In2AlAs3 (I-4m2), Te substituting for As (next to 2 Al and 2 In), 6.67% Te by DFT-r2SCAN → lattice constant a 4.247 Å, lattice constant c 18.07 Å, mean distance from the doped site to its 4 nearest neighbours 2.818 Å, change in volume per atom 2.660 %
KScBr4 (Cmmm) by DFT-PBE → lattice constant a 10.12 Å, lattice constant b 10.63 Å, lattice constant c 4.127 Å, density 3.019 g/cm³, mean distance to the nearest neighbour 2.747 Å, shortest distance between two atoms 2.594 Å
B1 lead selenide by DFT-PBE → lattice constant a 6.208 Å, density 7.944 g/cm³, mean distance to the nearest neighbour 3.104 Å, shortest distance between two atoms 3.104 Å [measured: a = 6.124 Å (halite, 298 K), density 8.3 g/cm³ (rock salt, 300 K)]
willemite-II silicon nitride, S at the N position, substituted fraction x = 1/16 by DFT-PBEsol → lattice constant a 6.553 Å, mean distance from the doped site to its 3 nearest neighbours 2.125 Å, change in volume per atom 4.496 %
ThNi2 (Fd-3m), Au at the Ni position, substituted fraction x = 1/16 by DFT-r2SCAN → lattice constant a 7.339 Å, mean distance from the doped site to its 6 nearest neighbours 2.649 Å, change in volume per atom 2.332 %
ThCr2Si2-type LaPd2As2, Pt at the Pd position, substituted fraction x = 1/10 by DFT-PBE → lattice constant a 4.360 Å, lattice constant c 10.50 Å, mean distance from the doped site to its 4 nearest neighbours 2.558 Å, change in volume per atom 0.234 %
C49 titanium disilicide, Ta at the Ti position, substituted fraction x = 1/10 by DFT-r2SCAN → lattice constant a 3.526 Å, lattice constant b 13.56 Å, lattice constant c 3.574 Å, mean distance from the doped site to its 10 nearest neighbours 2.688 Å, change in volume per atom 0.322 %
LiAgCl2 (R-3m) by DFT-PBEsol → lattice constant a 3.721 Å, lattice constant c 18.47 Å
YSc2N3 (C2/m) by DFT-PBEsol → lattice constant a 5.652 Å, lattice constant b 9.770 Å, lattice constant c 3.247 Å
tin dioxide (I-4) by DFT-PBE → lattice constant a 10.04 Å, lattice constant c 5.789 Å, density 3.432 g/cm³, mean distance to the nearest neighbour 1.960 Å, shortest distance between two atoms 1.958 Å [measured: SnO2 (cassiterite, P42/mnm): density 7 g/cm³ (synthetic)]
GeCSi10 (P1) by DFT-PBE → lattice constant a 3.777 Å, lattice constant b 7.534 Å, lattice constant c 8.403 Å
WC-type niobium nitride, Ta at the Nb position, 12.5% Ta-doped by DFT-r2SCAN → lattice constant a 2.951 Å, lattice constant c 2.878 Å, mean distance from the doped site to its 6 nearest neighbours 2.219 Å, change in volume per atom -0.049 %
Pt5CdAs (P4/mmm), Si at the As position, substituted fraction x = 1/4 by DFT-PBE → lattice constant a 4.009 Å, lattice constant c 7.261 Å, mean distance from the doped site to its 8 nearest neighbours 2.479 Å, change in volume per atom -0.770 %
B1 lanthanum monoselenide, P at the Se position, substituted fraction x = 1/16 by DFT-PBE → lattice constant a 6.101 Å, mean distance from the doped site to its 6 nearest neighbours 2.957 Å, change in volume per atom -0.145 %
Zr3SiO8 (P-43m), Hf substituting for Si, 1 in 4 by DFT-PBEsol → lattice constant a 5.040 Å, mean distance from the doped site to its 4 nearest neighbours 1.978 Å, change in volume per atom 1.713 %
Sr2TiSnO6 (I4/m) by DFT-PBE → lattice constant a 5.647 Å, lattice constant c 8.107 Å, density 5.624 g/cm³, mean distance to the nearest neighbour 2.114 Å, shortest distance between two atoms 1.975 Å
L10 PdAu, Li at the Pd position, substituted fraction x = 1/16 by DFT-PBEsol → lattice constant a 2.822 Å, lattice constant c 3.933 Å, mean distance from the doped site to its 12 nearest neighbours 2.786 Å, change in volume per atom -0.388 %
Li3Mg2 (P3m1) by DFT-PBEsol → lattice constant a 3.096 Å, lattice constant c 25.25 Å
PbGe3O8 (Immm) by DFT-PBEsol → lattice constant a 6.043 Å, lattice constant b 6.399 Å, lattice constant c 6.565 Å
Fe2CoNi2 (Cm), Mn at the Fe position (next to 2 Co, 4 Fe and 6 Ni), 16.7% Mn-doped by DFT-PBE → lattice constant a 8.368 Å, lattice constant b 2.519 Å, lattice constant c 6.214 Å, mean distance from the doped site to its 12 nearest neighbours 2.554 Å, change in volume per atom 0.774 %
HfZrN (Pmn21) by DFT-r2SCAN → lattice constant a 3.270 Å, lattice constant b 5.458 Å, lattice constant c 5.288 Å
Hf4TaC5 (I4/m) by DFT-r2SCAN → lattice constant a 7.265 Å, lattice constant c 4.594 Å
Li3Cl2Br (I4/mmm) by DFT-PBEsol → lattice constant a 3.685 Å, lattice constant c 15.56 Å, density 2.697 g/cm³, mean distance to the nearest neighbour 2.518 Å, mean distance from Br to its 6 nearest neighbours 2.633 Å
Ta2NbPC2 (Pm) by DFT-r2SCAN → lattice constant a 5.532 Å, lattice constant b 3.035 Å, lattice constant c 5.640 Å, density 10.13 g/cm³, mean distance to the nearest neighbour 2.198 Å, mean distance from P to its 5 nearest neighbours 2.513 Å
Ba2OS (R-3m) by DFT-PBEsol → lattice constant a 4.149 Å, lattice constant c 20.62 Å
GaAlPSb (Pmm2) by DFT-PBEsol → lattice constant a 4.091 Å, lattice constant b 4.097 Å, lattice constant c 5.807 Å
indium monosulfide (Pnnm) by DFT-r2SCAN → lattice constant a 4.697 Å, lattice constant b 10.67 Å, lattice constant c 3.964 Å [measured: a = 4.451, b = 10.65, c = 3.946 Å (orthorhombic, single crystal, 275 K, single-crystal X-ray diffraction, on the paper's own axes)]
AgAl5 (C2/m) by DFT-r2SCAN → lattice constant a 14.69 Å, lattice constant b 2.865 Å, lattice constant c 4.874 Å, density 4.157 g/cm³, mean distance to the nearest neighbour 2.808 Å, β of the conventional cell 109.0 °
TiVC2 (P4/mmm), Mn substituting for Ti, 1 in 8 by DFT-PBEsol → lattice constant a 2.962 Å, lattice constant c 4.179 Å, mean distance from the doped site to its 6 nearest neighbours 2.053 Å, change in volume per atom -1.144 %
SnGeS2Se2 (Pm) by PBE+D3(BJ) → lattice constant a 5.859 Å, lattice constant b 3.630 Å, lattice constant c 6.302 Å, density 5.122 g/cm³, mean distance to the nearest neighbour 2.526 Å, β of the conventional cell 90.10 °
WMoN2 (P3m1) by DFT-PBEsol → lattice constant a 2.833 Å, lattice constant c 11.39 Å
potassium arsenide (P63/mmc) by DFT-PBEsol → lattice constant a 5.753 Å, lattice constant c 10.18 Å [measured: a = 5.782, c = 10.222 Å (Na3As type)]